{"formula": "orthorhombic AgCNS", "case": "-2% isotropic strain within the (001) plane", "xc": "DFT (PBEsol)", "remark": "without LO-TO splitting", "highest zone-center phonon [cm⁻¹]": 2142, "lab value": "unstrained AgCNS (C2/c): highest zone-centre phonon 2150 cm⁻¹ (powder, Raman)"}
{"formula": "SnTiO3", "sg": "P21/m", "xc": "optB88-vdW", "calculated band gap [eV]": 2.0, "lab value": "SnTiO3 (R-3): band gap 1.82 eV (powder, diffuse reflectance)"}
{"formula": "monoclinic AlWN3", "sg": "P2_1/m, #11", "xc": "DFT (PBEsol)", "remark": "without LO-TO splitting", "highest zone-center phonon [cm⁻¹]": 987}
{"formula": "orthorhombic HfZrAu2Al2", "sg": "Amm2, #38", "xc": "HSEsol", "calculated band gap [eV]": 0.0}
{"formula": "W2AlC", "sg": "P63/mmc", "xc": "DFT (LDA)", "density of states within about 0.2 eV of the Fermi level [states/eV per atom]": 0.593}
{"formula": "MoNi3", "sg": "P63/mmc", "xc": "rSCAN", "formation energy [eV per atom]": 0.0}
{"formula": "cubic Zr3InC", "sg": "Pm-3m, #221", "xc": "DFT (PBEsol)", "remark": "without LO-TO splitting", "highest zone-center phonon [cm⁻¹]": 580}
{"formula": "monoclinic BaGeAs2O8", "sg": "C2/m, #12", "xc": "N12-SX", "calculated band gap [eV]": 5.3}